Q: What does GGA-PBEsol give for Y₃Au₂CuAl₃ (space group P6̄2m) (remark: without LO-TO splitting)?
A: The maximum zone-center phonon frequency (no LO-TO splitting) is 260 cm^-1.

Task: estimate the WC result for KNa₂Au₃BiSb (space group R3m).
Answer: formation energy per atom -0.3 eV per atom

Q: What does mBEEF give for SrMgZnGa₂ (space group I4̄m2) (biaxial ε∥ = +1.5%, (110) plane)?
A: The atomic volume is 23 Å³ per atom.

Task: estimate the HSE result for Ba₂IrNiO₆ (space group Fm3̄m).
Answer: calculated VBM–CBM gap 1.7 eV

Q: What does r²SCAN give for Cs₅AuSOSe (space group P4mm) (remark: doubtful: the cell and its end members may not have kept one structure)?
A: The alloy formation enthalpy from the P4/mmm parent compounds Cs₅AuO₂Se and Cs₅AuS₂Se is -5.625 meV/atom.

Task: estimate the r²SCAN result for MgCd₂S₂Se (space group Imm2) (under 3 GPa) (remark: without LO-TO splitting).
Answer: maximum zone-center phonon frequency (no LO-TO splitting) 364 cm^-1

Q: What does rVV10 give for HfBr4 (space group P2/c)?
A: The calculated VBM–CBM gap is 2.9 eV.

Task: estimate the GGA-PBEsol result for Ti₃Mo₂Si₃C₈ (space group P3m1).
Answer: frequency of the lowest Γ-point optical mode (negative values denote imaginary frequencies) 14.46 cm^-1

Task: estimate the r²SCAN result for RhAsSe (space group P2₁3) (biaxial ε∥ = +1.5%, (111) plane).
Answer: static k value 23

Task: estimate the r²SCAN result for VMoWS4 (space group Cm) (remark: not the ground state).
Answer: calculated VBM–CBM gap 0.0 eV

Task: estimate the Hartree-Fock result for Be2CdZn2S5 (space group R3m).
Answer: calculated VBM–CBM gap 9.6 eV

Task: estimate the MN15-L result for In₂Al₃As₃P₂ (space group R3m).
Answer: calculated minimum direct energy gap 2.225 eV

Q: What does OFR2 give for TaRh₂Cu (space group Pmmm)?
A: The DOS near EF (about ±0.2 eV) is 0.384 states/eV per atom and the mean carrier speed at the Fermi energy is 3.128 10⁵ m/s.

Q: What does r²SCAN give for Cu3PS4 (space group I-42m)?
A: The atomic volume is 17 Å³ per atom.
When Cu3PS4 (Pmn21) is measured, the volume is 17.52 Å³/atom (diffraction).

Q: What does GGA-PBEsol give for Ta2AuMg (space group P4/mmm)?
A: The single-crystal elastic constant C13 is 109.7 GPa, the single-crystal elastic constant C33 is 156.3 GPa, the single-crystal elastic constant C44 is 103.2 GPa, the isotropically averaged Drude plasma energy is 5.560 eV, the in-plane Drude plasma frequency is 6.335 eV and the ħω_p,c is 3.533 eV.

Task: estimate the PET-OMat-S (machine-learned potential) result for LiPbNO (space group R3m).
Answer: bulk modulus B 64 GPa